Benchmark for T′-Sm2CuO4

Electronic dielectric constant: lab: 6.5 (single crystal, in the basal plane, 300 K, infrared reflectance) | calculated: hybrid DFT (HSE06) 4.66; r²SCAN and HSE06 4.66; r²SCAN shifted to the HSE06 gap 5.01
Highest zone-center phonon (calculated without LO-TO splitting): lab: 534 cm⁻¹ (single crystal, 300 K, infrared reflectance) | calculated: DFT (r2SCAN) 531 cm⁻¹
Lattice constant c: lab: 11.973 Å (298 K, powder XRD); 11.972 Å (295 K, X-ray powder diffraction) | calculated: DFT (PBEsol) 11.75 Å